Simulation summary

A freestanding sheet of GeBi2Te4 was studied in LDA, where its theoretical smallest direct gap equals 1.120 eV.
A freestanding sheet of Zr2S3Se (using the Sn2S3Se cell parameters) was studied in r²SCAN, where its mean distance to the nearest neighbour equals 2.584 Å, its height between the outermost atoms equals 3.046 Å and its mean distance from the Zr site to its 6 nearest neighbours equals 2.600 Å.
Within GFN1-xTB (tight binding), GeSi3 in P3m1 (-1% (10-10) biaxial strain) is found to have an energy relative to the unstrained cell of 2.370 meV/atom and a mean in-plane stress, positive in tension of -1.692 GPa.
Experimentally, unstrained Sr3Co2O5Cl2 (I4/mmm) has a volume of 15.33 Å³/atom (diffraction). Sr3Co2O5Cl2 in I4/mmm (-1% biaxial strain in the (001) plane) was studied in PBEsol, where its volume equals 14.5 Å³/atom.
LuRu2Si2 in I4/mmm (using the LaRu2Si2 cell parameters) was studied in PBEsol, where its resistivity times mean free path, ρλ (along c) equals 10.44 10⁻¹⁶ Ω m².
In the lab, unstrained PtTe (R-3m) shows a = 3.953, c = 19.794 Å (single crystal, 200 K, single-crystal X-ray diffraction). Within PBE+D3(BJ), PtTe in R-3m (+2% biaxial strain in the (0001) plane) is found to have a lattice constant a of 4.045 Å, a lattice constant c of 19.19 Å, a density of 11.83 g/cm³, a mean distance to the nearest neighbour of 2.623 Å, a shortest distance from Te to its first shell of neighbours of 2.623 Å and a longest distance from Te to its first shell of neighbours of 2.623 Å.
Within PBEsol, BaSb2 in P2_1/m (+3% (001) biaxial strain) is found to have a density of states within about 0.2 eV of the Fermi level of 0.154 states/eV per atom, an energy relative to the unstrained cell of 10.42 meV/atom and a mean in-plane stress, positive in tension of 1.645 GPa.
Within PET-OMAD-S (machine-learned potential), AuPdSn2 in P-3m1 (using the AuCuSn2 cell parameters) (remark: without LO-TO splitting) is found to have a highest zone-center phonon frequency of 256 cm-1.
Within PBEsol, B27 iron monoboride (spin-paired calculation) is found to have a density of states within about 0.2 eV of the Fermi level of 1.297 states/eV per atom and an energy relative to the ferromagnetic start of 99.17 meV per Fe atom.
monoclinic disodium carbonate was studied in PBE0@PBE, where its theoretical smallest direct gap equals 6.495 eV.
Within PBE, Mn2STe in P3m1 (at 1.5 gigapascals) is found to have a net magnetic moment of 2.42 μB/atom.
Within PET-MAD-S 1.6 (machine-learned potential), YScInN3 in P3m1 is found to have a shear modulus (Hill average) of 105.8 GPa, a Young's modulus (Hill average) of 263.7 GPa, an elastic constant C11 of 337.4 GPa, an elastic constant C12 of 98.06 GPa, an elastic constant C13 of 83.26 GPa and an elastic constant C33 of 351.9 GPa.
AuSn8Sb in C222 (-0.75% (001) biaxial strain) was studied in PBEsol, where its theoretical band gap equals 0.00 eV.
Hf2ZrNbO8 in P2 was studied in SCAN (remark: doubtful: it includes the strain energy of another functional's geometry), where its formation energy equals -3.49 eV/atom.
Experiment gives CdTe (F-43m) a Debye temperature of 160 K (calorimetric, limit T to 0 K). Experiment gives CdTe (zincblende, F-43m) a Poisson's ratio of 0.41, a longitudinal speed of sound of 3.35 km/s and a transverse speed of sound of 1.7 km/s (300 K). wurtzite CdTe in P63mc was studied in Stillinger-Weber (force field), where its elastic constant C44 equals 18.21 GPa, its Poisson's ratio (Hill average) equals 0.298, its longitudinal speed of sound in a polycrystal equals 3.437 km/s, its transverse speed of sound in a polycrystal equals 1.844 km/s and its elastic Debye temperature equals 189.3 K.
β-tritin tetranitride in P6_3/m (-4.5% uniaxial strain parallel to [0001]) was studied in PBEsol, where its mean transverse strain equals 1.229 %.